{"compound": "Y3GeC", "space_group": "Pnma", "method": "r²SCAN", "germanium electric field gradient (Vzz) [×10²¹ V/m²]": 2.67, "η of the EFG at Ge": 0.92, "Ge quadrupolar coupling magnitude [MHz]": 12.7, "frequency of the uppermost Ge NQR line [MHz]": 1.96, "carbon electric field gradient (Vzz) [×10²¹ V/m²]": 0.54, "η of the EFG at C": 1}
{"compound": "Y₃SnTe₂", "space_group": "C2/c, monoclinic", "method": "r²SCAN+rVV10", "tin electric field gradient (Vzz) [×10²¹ V/m²]": -1.86, "η of the EFG at Sn": 0.17}
{"compound": "CuHgCr₄S₈", "space_group": "F-43m, cubic", "method": "r²SCAN", "copper electric field gradient (Vzz) [×10²¹ V/m²]": 0.00, "mercury electric field gradient (Vzz) [×10²¹ V/m²]": 0.00, "chromium electric field gradient (Vzz) [×10²¹ V/m²]": -0.91, "η of the EFG at Cr": 0.00, "Cr quadrupolar coupling magnitude [MHz]": 3.30, "frequency of the uppermost Cr NQR line [MHz]": 1.65}
{"compound": "LiAg5Cl6", "space_group": "C2/m", "method": "r²SCAN", "lithium electric field gradient (Vzz) [×10²¹ V/m²]": -0.021, "η of the EFG at Li": 0.28, "Li quadrupolar coupling magnitude [MHz]": 0.020, "frequency of the uppermost Li NQR line [MHz]": 0.010}
{"compound": "Tl₂Mg(SeO₃)₂", "space_group": "R-3m, rhombohedral", "method": "r²SCAN", "thallium electric field gradient (Vzz) [×10²¹ V/m²]": -4.38, "η of the EFG at Tl": 0.00, "magnesium electric field gradient (Vzz) [×10²¹ V/m²]": -0.114, "η of the EFG at Mg": 0.00, "Mg quadrupolar coupling magnitude [MHz]": 0.546, "frequency of the uppermost Mg NQR line [MHz]": 0.164}
{"compound": "LaNbO4", "space_group": "I41/amd", "method": "r²SCAN", "lanthanum electric field gradient (Vzz) [×10²¹ V/m²]": 8.74, "η of the EFG at La": 0.00, "La quadrupolar coupling magnitude [MHz]": 43.5, "frequency of the uppermost La NQR line [MHz]": 9.33, "niobium electric field gradient (Vzz) [×10²¹ V/m²]": -12.1, "η of the EFG at Nb": 0.00, "observed": "LaNbO4 (C2/c): field gradient asymmetry 0.44 (for La, by nuclear magnetic resonance, on a powder), quadrupole coupling 36 MHz (for La, for ¹³⁹La, by nuclear magnetic resonance, on a powder)"}
{"compound": "Na₂(UO₂)₃(P₂O₇)₂", "space_group": "P-1, triclinic", "method": "r²SCAN", "sodium electric field gradient (Vzz) [×10²¹ V/m²]": 0.52, "η of the EFG at Na": 0.90, "Na quadrupolar coupling magnitude [MHz]": 1.31, "frequency of the uppermost Na NQR line [MHz]": 0.738}
{"compound": "La₂ThSe₅", "space_group": "Pnma, orthorhombic", "method": "r²SCAN+rVV10", "lanthanum electric field gradient (Vzz) [×10²¹ V/m²]": 6.77, "η of the EFG at La": 0.54, "La quadrupolar coupling magnitude [MHz]": 33.7, "frequency of the uppermost La NQR line [MHz]": 7.01, "thorium electric field gradient (Vzz) [×10²¹ V/m²]": 14.6, "η of the EFG at Th": 0.38}
{"compound": "C₁₁H₁₄OS", "space_group": "P-1, triclinic", "method": "r²SCAN+rVV10", "oxygen electric field gradient (Vzz) [×10²¹ V/m²]": -18.0, "η of the EFG at O": 0.32, "O quadrupolar coupling magnitude [MHz]": 11.2, "frequency of the uppermost O NQR line [MHz]": 3.29, "sulfur electric field gradient (Vzz) [×10²¹ V/m²]": -22.3, "η of the EFG at S": 0.79}
{"compound": "KNb₃O₆(SeO₃)₂", "space_group": "Pbcm, orthorhombic", "method": "r²SCAN", "potassium electric field gradient (Vzz) [×10²¹ V/m²]": 1.06, "η of the EFG at K": 0.63, "K quadrupolar coupling magnitude [MHz]": 1.55, "frequency of the uppermost K NQR line [MHz]": 0.825, "selenium electric field gradient (Vzz) [×10²¹ V/m²]": -34.8, "η of the EFG at Se": 0.02}
{"compound": "Cu₆As", "space_group": "R-3m, rhombohedral", "method": "r²SCAN", "arsenic electric field gradient (Vzz) [×10²¹ V/m²]": 1.76, "η of the EFG at As": 0.00, "As quadrupolar coupling magnitude [MHz]": 13.3, "frequency of the uppermost As NQR line [MHz]": 6.63}
{"compound": "Mg₂VPt₃Sb₃", "space_group": "Cc, monoclinic", "method": "r²SCAN", "vanadium electric field gradient (Vzz) [×10²¹ V/m²]": -0.69, "η of the EFG at V": 0.69, "V quadrupolar coupling magnitude [MHz]": 0.868, "frequency of the uppermost V NQR line [MHz]": 0.177}
{"compound": "AgZr₂F₁₁", "space_group": "Ibam, orthorhombic", "method": "r²SCAN", "silver electric field gradient (Vzz) [×10²¹ V/m²]": -26.0, "η of the EFG at Ag": 0.06, "zirconium electric field gradient (Vzz) [×10²¹ V/m²]": -5.92, "η of the EFG at Zr": 0.83, "Zr quadrupolar coupling magnitude [MHz]": 25.2, "frequency of the uppermost Zr NQR line [MHz]": 6.85}
{"compound": "FrPaBr₆", "space_group": "R-3m, rhombohedral", "method": "r²SCAN+rVV10", "francium electric field gradient (Vzz) [×10²¹ V/m²]": 5.78, "η of the EFG at Fr": 0.00, "protactinium electric field gradient (Vzz) [×10²¹ V/m²]": -3.95, "η of the EFG at Pa": 0.00, "bromine electric field gradient (Vzz) [×10²¹ V/m²]": 7.49, "η of the EFG at Br": 0.46}
{"compound": "Cs₂(PF₆)I", "space_group": "R-3m, rhombohedral", "method": "r²SCAN", "iodine electric field gradient (Vzz) [×10²¹ V/m²]": -2.72, "η of the EFG at I": 0.00, "I quadrupolar coupling magnitude [MHz]": 45.2, "frequency of the uppermost I NQR line [MHz]": 13.6}
{"compound": "Li₂VO(P₂O₇)", "space_group": "P2₁/c, monoclinic", "method": "r²SCAN+U", "vanadium electric field gradient (Vzz) [×10²¹ V/m²]": 3.49, "η of the EFG at V": 0.28, "V quadrupolar coupling magnitude [MHz]": 4.39, "frequency of the uppermost V NQR line [MHz]": 0.933}